Within DFT (LDA), orthorhombic Al2Ga2SbAs3 (No. 25) (biaxial ε∥ = +0.75%, (001) plane) is found to have a strain energy of 0.847 meV per atom and an avg. in-plane stress (+ = tension) of 0.786 GPa.
Within DFT-PBEsol, SrCa2LaRh (P4/mmm) is found to have an elastic stiffness c33 of 73.96 GPa, an elastic stiffness c44 of 16.89 GPa, a direction-averaged Drude plasma frequency of 2.840 eV, a free-carrier plasma energy in the ab plane of 2.846 eV, a Drude ħω_p (c-axis component) of 2.828 eV and a (ρλ)_avg over directions of 22.15 10⁻¹⁶ Ω m².
Within MACE-MPA-0+D3(BJ) (machine-learned potential), rhombohedral Se4O9 (No. 148) (biaxial ε∥ = -3%, (0001) plane) (remark: without LO-TO splitting) is found to have a maximum zone-center phonon frequency (no LO-TO splitting) of 714 cm⁻¹.
tetragonal Ag2ZnTiTe4 (No. 82) was studied in DFT (LDA), where its E_f equals -0.3 eV/atom.
Within PET-MAD-S 1.6 (machine-learned potential), K2Cu2SeTe (P-6m2) is found to have an E_f of -0.8 eV/atom.
monoclinic ordered Zr0.5Ti0.5Si2 (No. 12) was studied in SG4, where its DOS near EF (about ±0.2 eV) equals 0.609 states/eV per atom.
trigonal Ga7AlN5As3 (No. 156) (under biaxial strain of -4.5% in the (0001) plane, other dimensions fixed) was studied in SOGGA, where its DOS near EF (about ±0.4 eV) equals 0.119 states/eV per atom, its strain energy equals 58.62 meV per atom and its avg. in-plane stress (+ = tension) equals -15.38 GPa.
Within r2SCAN+rVV10, TiTaMg2 (P4/mmm) (on the lattice of TiTaIn2) is found to have a DOS near EF (about ±0.2 eV) of 0.710 states/eV per atom, an average Fermi velocity of 3.729 10⁵ m/s, a spin polarisation near the Fermi level of 0.83 % and a max. atomic spin moment ms of 1.048 μ_B.
orthorhombic BaPb2F6 (No. 71) was studied in N12 (remark: doubtful), where its hole effective mass (harmonic mean over directions) equals 3.229 m0.
Within PBEsol+SOC, tetragonal FeNi2HgN (No. 123) is found to have a net spin moment of 0.4 μB/atom.
orthorhombic Nb4CN3 (No. 35) was studied in DFT-PBEsol, where its bulk modulus equals 324 GPa.
SnCd4Se5 (I-4) (+2% biaxial strain in the (001) plane) was studied in PET-MAD-S 1.6 (machine-learned potential), where its mean atomic volume equals 31 Å³/atom.
Within DFT (LDA), trigonal ZrTaSnTe6 (No. 156) is found to have a DOS near EF (about ±0.2 eV) of 0.563 states/eV per atom.
tetragonal Ta2Se (No. 129) was studied in r2SCAN+D3(BJ), where its mean atomic volume equals 19 Å³/atom. In the lab, it shows a volume of 18.67 Å³/atom (diffraction).
trigonal B6P2AsSb3 (No. 156) (biaxial ε∥ = -2.4%, (10-10) plane) was studied in optPBE-vdW, where its mean atomic volume equals 15 Å³/atom.
tetragonal Au2InGaTe4 (No. 121) was studied in MACE-MPA-0 (machine-learned potential) (remark: without LO-TO splitting), where its maximum zone-center phonon frequency (no LO-TO splitting) equals 176 cm⁻¹.
Within PET-OMAD-S (machine-learned potential), monoclinic Pb2Sn4Te3Se3 (No. 12) is found to have a Voigt–Reuss–Hill shear modulus of 20.27 GPa, a Young's modulus (Voigt–Reuss–Hill average) of 52.76 GPa, a highest Γ-point phonon frequency of the simulation cell of 131.6 cm⁻¹, a ΔE_mix vs. Immm PbSn2Te3 and Immm PbSn2Se3 of 11.55 meV per atom, a Voigt-Reuss-Hill Poisson ratio ν_VRH of 0.301 and a longitudinal wave speed cL in a polycrystal of 3.169 km s⁻¹.
Within DFT (r2SCAN), orthorhombic YRhIn2 (No. 63) (biaxial ε∥ = +0.8%, (100) plane) is found to have a cell length a of 4.339 Å, a b of 10.26 Å, a cell parameter along the c axis of 7.827 Å, a density of 8.037 g/cm³, a mean nearest-neighbour distance of 2.795 Å and a distance from yttrium to the closest atom in its first coordination shell of 2.915 Å.
YAu (Cmcm) was studied in DFT-PBEsol, where its mean atomic volume equals 23 Å³/atom. In the lab, YAu (Pm-3m) shows a volume of 22.54 Å³/atom (diffraction).
Within DFT-PBEsol, rhombohedral BaSiO3 (No. 166) (under biaxial strain of +2.4% in the (11-20) plane, other dimensions fixed) is found to have a strain energy of 14.99 meV per atom and an avg. in-plane stress (+ = tension) of 8.050 GPa.
Within rev-vdW-DF2, rhombohedral AlSiS (No. 166) (biaxial ε∥ = +0.75%, (0001) plane) is found to have a calculated minimum direct band gap of 1.329 eV.
Sr3CaAu2Sb2 (P-4m2) was studied in DFT (r2SCAN), where its mean atomic volume equals 30 Å³/atom.
trigonal K3Ta2PO9 (No. 164) was studied in MACE-MPA-0 (machine-learned potential), where its bulk modulus equals 186 GPa.
Within DFT-PBEsol, cubic LiHfIrGe (No. 216) is found to have a hole effective mass (harmonic mean over directions) of 0.625 m0, a Voigt–Reuss–Hill shear modulus of 75.57 GPa, a Young's modulus (Voigt–Reuss–Hill average) of 196.9 GPa, an elastic stiffness c11 of 224.3 GPa and an elastic stiffness c12 of 137.2 GPa.
Within PET-OMat-S (machine-learned potential), cubic KAg3HfSe4 (No. 215) is found to have a bulk modulus of 28 GPa.
Within DFT (r2SCAN), tetragonal MnFe2Ni (No. 139) (biaxial ε∥ = +1%, (001) plane) (remark: doubtful: it relaxed to a cell whose proportions differ from the given one's by over 8%) is found to have a DOS near EF (about ±0.2 eV) of 0.737 states/eV per atom, an average Fermi velocity of 3.731 10⁵ m/s, a spin polarisation near the Fermi level of -56.70 %, a max. atomic spin moment ms of 3.553 μ_B, a strain energy of 1.809 meV per atom and an avg. in-plane stress (+ = tension) of 2.378 GPa.
Within DFT-PBEsol, cubic RhNi3Al4 (No. 229) is found to have an electron-phonon resistivity at 300 K of 12 uOhm cm.
monoclinic Sn2HfGeP4 (No. 8) was studied in hybrid DFT (HSE06), where its E_f equals -0.1 eV/atom.
Within DFT (r2SCAN), tetragonal Ta2W2Ag (No. 139) (constrained to the Ta2W2Ru lattice) is found to have a mean nearest-neighbour distance of 2.747 Å and an Ag-site bond length averaged over the 8 nearest neighbours of 2.794 Å.
orthorhombic YRuIr (No. 74) (biaxial ε∥ = +3%, (001) plane) was studied in DFT (LDA), where its DOS near EF (about ±0.2 eV) equals 1.059 states/eV per atom.
monoclinic ordered MgSe0.75Te0.25 (No. 8) (under uniaxial strain of -0.5% in the [010] direction) was studied in DFT (r2SCAN), where its static εr equals 7.
trigonal ScCu2AlO4 (No. 164) was studied in rev-vdW-DF2, where its E_f equals -2.4 eV/atom.